With SevenNet-0 (machine-learned potential), we obtain for NaCrSe2 in R-3m a volume of 21.1 Å³ per atom. Experimentally, it has a volume of 20.34 Å³/atom (4 K, diffraction).
With revTPSS, we obtain for CrWMoO9 in P2/m (remark: doubtful: it includes the strain energy of another functional's geometry) a formation energy of -1.56 eV per atom.
Calculations on NbTi2Mo3N6 in P3m1 (at 5 GPa) with r²SCAN yield a volume of 9.8 Å³ per atom.
Calculations on a sheet of SnGeBi4Te8 (+3.6% biaxial strain in its plane) with GGA-PBEsol yield an energy relative to the unstrained cell of 16.97 meV/atom and a mean in-plane stress, positive in tension of 3.112 N/m.
With SevenNet-l3i5 (machine-learned potential), we obtain for HfNbO4 in R-3m a bulk modulus of 254 GPa.
Calculations on zinc arsenide in Pn-3m (at the lattice parameters of Zn3P2) with LDA yield a density of states within about 0.2 eV of the Fermi level of 0.162 states/eV per atom.
With TPSS, we obtain for lithium niobate in P4mm a calculated smallest direct gap of 2.814 eV. Experimentally, LiNbO3 (R3c) has a smallest direct gap of 4.0 eV (single crystal, 298 K, direct transition).
Calculations on PtAgPb in Imma (applied [010]–[100] shear of +0.75%) with GGA-PBE yield a density of states within about 0.2 eV of the Fermi level of 0.657 states/eV per atom, an energy relative to the unstrained cell of 0.050 meV/atom and a shear stress of 0.105 GPa.
Calculations on ordered W0.5Mo0.5Al5 in P312 (applied [11-20]–[1-100] shear of +2.25%) with GGA-PBEsol (remark: doubtful) yield an energy relative to the unstrained cell of 2.141 meV/atom.
Calculations on Ir3Cd3AlAs in Pmm2 with GGA-PBE yield a density of states within about 0.2 eV of the Fermi level of 0.522 states/eV per atom.
Calculations on TaMoP2Cl2 in P-6m2 (at 1 GPa) with r²SCAN+rVV10 yield a density of states within about 0.2 eV of the Fermi level of 0.626 states/eV per atom.
With HSE06@PBE, we obtain for InGaS3 in R32 a calculated band gap of 1.32 eV. In experiments on InGaS3 (P61), the band gap is 2.73 eV (imaging spectroscopic ellipsometry).
With PBE+D3(BJ), we obtain for Ruddlesden–Popper Sr3Co2O5Cl2 a lattice constant a of 3.838 Å, a lattice constant c of 24.11 Å, a density of 4.971 g/cm³, a mean distance to the nearest neighbour of 2.247 Å, a shortest distance from Co to its first shell of neighbours of 1.837 Å and a longest distance from Co to its first shell of neighbours of 1.936 Å. Measurements on it find a = 3.914, c = 24.01 Å (diffraction).
Calculations on Pt2Pd2GeSi3 in Pm with MACE-MPA-0 (machine-learned potential) yield a bulk modulus of 151 GPa.
With LDA, we obtain for Fe7Ni in C2/m a shortest distance from Ni to its first shell of neighbours of 2.375 Å and a longest distance from Ni to its first shell of neighbours of 2.401 Å.
With rev-vdW-DF2, we obtain for AsGe2BiSe5 in P3m1 a density of 6.133 g/cm³, a mean distance to the nearest neighbour of 2.715 Å, a lattice constant a of 3.945 Å, a lattice constant c of 16.55 Å and a mean distance from the As site to its 6 nearest neighbours of 2.761 Å.
Calculations on GaVC2 in P63mc with SevenNet-l3i5 (machine-learned potential) yield a formation energy of 0.37 eV per atom.
With PET-OMAD-S (machine-learned potential), we obtain for GeBiSbS4 in I-4m2 (remark: without LO-TO splitting) a highest zone-center phonon frequency of 229 cm⁻¹.
With r²SCAN, we obtain for molybdenum monoboride in I41/amd a density of states within about 0.2 eV of the Fermi level of 0.316 states/eV per atom.
With WC, we obtain for PdNiGeSi in Pmm2 (at 4.5 GPa) a calculated band gap of 0.00 eV.
Calculations on MoSi7C8 in R3m (at 4 GPa) with r²SCAN+rVV10 yield a density of states within about 0.4 eV of the Fermi level of 0.131 states/eV per atom.
Calculations on SnPt2Te6 in P-3m1 with PBE+D3(BJ) yield a lattice constant a of 4.087 Å, a lattice constant c of 16.17 Å, a density of 9.045 g/cm³, a mean distance to the nearest neighbour of 2.805 Å, a shortest distance from Te to its first shell of neighbours of 2.704 Å and a longest distance from Te to its first shell of neighbours of 3.344 Å.
Calculations on ordered Mg0.4Zn0.6O in Cm (under uniaxial strain of +0.5% in the [100] direction) with LDA yield a calculated band gap of 1.62 eV. As measured, Mg0.4Zn0.6O (alloy, wurtzite, P63mc) has an optical gap of 4.35 eV (film, 298 K, approximate, excitonic absorption edge, barrier layers, optical transmittance).
With PET-OMAD-S (machine-learned potential), we obtain for BaIn2 in P4/nmm (-4.5% axial strain along [110] at fixed cross-section) an energy relative to the unstrained cell of 12.38 meV/atom and a uniaxial stress, positive in tension of -2.872 GPa.